Simulation summary

* D03 Fe3Ga in Fm-3m, at 6 GPa: r2SCAN unit cell dimension a 5.729 Å, density 8.381 g/cm3, average nearest-neighbor distance 2.481 Å, shortest Ga–neighbor distance in the first coordination shell 2.481 Å, maximum distance from Ga to its first-shell neighbors 2.481 Å, volume strain εV -3.331 %; vs expt.: Fe3Ga (Fm-3m) at ambient pressure: a = 5.812 Å
* YCu4Zn2 in I4/mmm, tetragonal, +1.5% biaxial strain in the (001) plane: r2SCAN unit cell dimension a 6.488 Å, c 4.903 Å, density 7.625 g/cm3, average nearest-neighbor distance 2.512 Å, shortest Y–neighbor distance in the first coordination shell 2.850 Å, maximum distance from Y to its first-shell neighbors 3.005 Å
* tetragonal lanthanum orthoniobate, +1.5% uniaxial strain along [001]: r2SCAN unit cell dimension a 5.388 Å, c 11.80 Å, density 5.736 g/cm3, average nearest-neighbor distance 1.972 Å, shortest O–neighbor distance in the first coordination shell 1.866 Å, maximum distance from O to its first-shell neighbors 1.866 Å; vs expt.: unstrained LaNbO4 (monoclinic, C2/c): density 5.906 g/cm³ (powder, X-ray density, XRD unit cell)
* 4H-carborundum: HSE06 unit cell dimension a 3.073 Å, c 10.06 Å, density 3.239 g/cm3, average nearest-neighbor distance 1.881 Å, shortest C–neighbor distance in the first coordination shell 1.880 Å, maximum distance from C to its first-shell neighbors 1.891 Å; vs expt.: a = 3.081, c = 10.085 Å (4H), density 3.21 g/cm³ (4H)
* SrBi2ZrO6 in R3, rhombohedral: r2SCAN unit cell dimension a 6.034 Å, c 15.10 Å, density 7.250 g/cm3, average nearest-neighbor distance 2.180 Å, shortest O–neighbor distance in the first coordination shell 2.055 Å, maximum distance from O to its first-shell neighbors 2.437 Å
* MgAg2SnTe4 in I-4, tetragonal: PBEsol unit cell dimension a 6.407 Å, c 12.71 Å, density 5.529 g/cm3, average nearest-neighbor distance 2.751 Å
* Ca2MgPAs in Cmc21, orthorhombic, +0.8% biaxial strain in the (010) plane: r2SCAN unit cell dimension a 4.252 Å, b-axis length 15.86 Å, c 7.344 Å, density 2.822 g/cm3, average nearest-neighbor distance 2.714 Å, shortest Mg–neighbor distance in the first coordination shell 2.535 Å
* Zr5TaSi4 in P4/m, tetragonal: r2SCAN unit cell dimension a 6.976 Å, c 3.733 Å, density 6.848 g/cm3, average nearest-neighbor distance 2.619 Å
* ordered Sc0.5In0.25Al0.25N in Pm, monoclinic: r2SCAN unit cell dimension a 5.244 Å, b-axis length 3.435 Å, c 6.016 Å, density 4.409 g/cm3, average nearest-neighbor distance 2.002 Å, lattice parameter β (conventional cell) 90.15 °
* Al2TeSe4 in I4/m, tetragonal, at 0.5 GPa: r2SCAN unit cell dimension a 7.606 Å, c 6.351 Å, density 4.497 g/cm3, average nearest-neighbor distance 2.470 Å, shortest Te–neighbor distance in the first coordination shell 2.835 Å, maximum distance from Te to its first-shell neighbors 2.835 Å
* CrIrTe in Cmcm, orthorhombic: r²SCAN+D3(BJ) unit cell dimension a 3.765 Å, b-axis length 16.52 Å, c 3.841 Å, density 10.34 g/cm3, average nearest-neighbor distance 2.483 Å
* Ba3Ca3Bi2SbH3 in R32, at 4 GPa: HSE06 unit cell dimension a 8.841 Å, c 14.01 Å, density 5.646 g/cm3, average nearest-neighbor distance 2.635 Å, shortest Sb–neighbor distance in the first coordination shell 2.925 Å, maximum distance from Sb to its first-shell neighbors 2.925 Å
* YInGe2O7 in C2, +2% biaxial strain in the (001) plane: r2SCAN unit cell dimension a 7.016 Å, b-axis length 9.109 Å, c 4.801 Å, density 5.102 g/cm3, average nearest-neighbor distance 1.835 Å, shortest O–neighbor distance in the first coordination shell 1.744 Å
* CsRb2InBr3Cl in Pm, monoclinic, +1.6% biaxial strain in the (001) plane: r2SCAN unit cell dimension a 8.516 Å, b-axis length 4.972 Å, c 8.290 Å, density 3.481 g/cm3, average nearest-neighbor distance 3.329 Å, shortest Cl–neighbor distance in the first coordination shell 3.252 Å
* MgLaZnIn2 in I4mm: r2SCAN unit cell dimension a 4.531 Å, c 11.86 Å, density 6.250 g/cm3, average nearest-neighbor distance 2.813 Å
* VWCN in P3m1, trigonal, +1.6% uniaxial strain along [11-20]: r2SCAN unit cell dimension a 2.840 Å, c 5.478 Å, density 11.20 g/cm3, average nearest-neighbor distance 2.124 Å, shortest N–neighbor distance in the first coordination shell 2.129 Å, maximum distance from N to its first-shell neighbors 2.163 Å
* PtSnS2Se2 in Pm, monoclinic, at 6 GPa: r²SCAN+D3(BJ) unit cell dimension a 5.104 Å, b-axis length 3.663 Å, c 6.301 Å, density 7.554 g/cm3, average nearest-neighbor distance 2.451 Å, average of the 6 shortest interatomic distances from the Pt site 2.445 Å
* ordered GaTe0.125Se0.875 in P3m1, trigonal: r²SCAN+D3(BJ) unit cell dimension a 3.797 Å, c 32.41 Å, density 5.080 g/cm3, average nearest-neighbor distance 2.456 Å, shortest Te–neighbor distance in the first coordination shell 2.589 Å, maximum distance from Te to its first-shell neighbors 2.589 Å
* Cu2In2S3Te in C2: r2SCAN unit cell dimension a 12.78 Å, b-axis length 5.714 Å, c 5.679 Å, density 5.184 g/cm3, average nearest-neighbor distance 2.394 Å, lattice parameter β (conventional cell) 116.2 °
* AgInCl4 in I-4, tetragonal, at 6 GPa: r2SCAN unit cell dimension a 5.309 Å, c 9.732 Å, density 4.413 g/cm3, average nearest-neighbor distance 2.386 Å, shortest In–neighbor distance in the first coordination shell 2.364 Å, maximum distance from In to its first-shell neighbors 2.364 Å
* tin(IV) selenide in R-3m, rhombohedral: r²SCAN+D3(BJ) unit cell dimension a 3.823 Å, c 19.00 Å, density 5.730 g/cm3, average nearest-neighbor distance 2.710 Å, average distance from Sn to its 6 nearest neighbors 2.710 Å; vs expt.: SnSe2 (trigonal, P-3m1): density 6.01 g/cm³
* TiIrCu in Cmcm, orthorhombic, at 2.5 GPa: PBEsol unit cell dimension a 2.967 Å, b-axis length 13.04 Å, c 4.207 Å, density 12.38 g/cm3, average nearest-neighbor distance 2.588 Å, shortest Cu–neighbor distance in the first coordination shell 2.585 Å
* Hf2ZrRh in P4/mmm, tetragonal: r2SCAN unit cell dimension a 3.276 Å, c 7.360 Å, density 11.58 g/cm3, average nearest-neighbor distance 2.890 Å
* TaPt2SSe5 in P3m1, trigonal, -1.6% biaxial strain in the (0001) plane: r²SCAN+D3(BJ) unit cell dimension a 3.556 Å, c 17.45 Å, density 8.672 g/cm3, average nearest-neighbor distance 2.502 Å, shortest Se–neighbor distance in the first coordination shell 2.473 Å, maximum distance from Se to its first-shell neighbors 2.605 Å
* TaNbP4 in P1: r2SCAN unit cell dimension a 3.293 Å, b-axis length 4.728 Å, c 6.827 Å, density 6.874 g/cm3, average nearest-neighbor distance 2.458 Å, average distance from P to its 6 nearest neighbors 2.618 Å
* Li3ClI2 in Imm2, -1.5% biaxial strain in the (001) plane: r2SCAN unit cell dimension a 4.275 Å, b-axis length 12.87 Å, c 6.122 Å, density 3.057 g/cm3, average nearest-neighbor distance 2.508 Å, shortest Li–neighbor distance in the first coordination shell 2.370 Å
* theta-aluminium oxide, at 6 GPa: r2SCAN unit cell dimension a 11.65 Å, b-axis length 2.884 Å, c 5.580 Å, density 3.723 g/cm3, average nearest-neighbor distance 1.771 Å, shortest O–neighbor distance in the first coordination shell 1.743 Å; vs expt.: Al2O3 (C2/m): a = 11.86, c = 5.63 Å (powder, X-ray diffraction, on the paper's own axes); Al2O3 (θ, C2/m) at ambient pressure: density 3.56 g/cm³ (293 K)
* In4Ga2As3Sb3 in P3m1, trigonal, -1% uniaxial strain along [1-100]: r2SCAN unit cell dimension a 4.354 Å, c 21.61 Å, density 5.528 g/cm3, average nearest-neighbor distance 2.636 Å, shortest As–neighbor distance in the first coordination shell 2.470 Å, maximum distance from As to its first-shell neighbors 2.671 Å
* Pd2Cu2InSn in I4mm, tetragonal, +0.8% biaxial strain in the (110) plane: r2SCAN unit cell dimension a 3.798 Å, c 13.94 Å, density 9.473 g/cm3, average nearest-neighbor distance 2.650 Å, shortest Pd–neighbor distance in the first coordination shell 2.610 Å, maximum distance from Pd to its first-shell neighbors 2.862 Å
* MgMoN2 in P63/mmc, +3% biaxial strain in the (0001) plane: PBEsol unit cell dimension a 2.984 Å, c 10.41 Å, density 6.138 g/cm3, average nearest-neighbor distance 2.148 Å, shortest N–neighbor distance in the first coordination shell 2.137 Å, maximum distance from N to its first-shell neighbors 2.180 Å; vs expt.: unstrained MgMoN2 (P63/mmc): a = 2.924 Å (powder XRD)
* C3IN in P21/m, at 6 GPa: HSE06+D3 unit cell dimension a 4.984 Å, b-axis length 5.715 Å, c 5.795 Å, density 3.624 g/cm3, average nearest-neighbor distance 1.339 Å, shortest C–neighbor distance in the first coordination shell 1.158 Å
* Ag2Ga2STe3 in C2, at 3 GPa: HSE06 unit cell dimension a 12.80 Å, b-axis length 6.208 Å, c 6.044 Å, density 5.958 g/cm3, average nearest-neighbor distance 2.459 Å, shortest Ga–neighbor distance in the first coordination shell 2.298 Å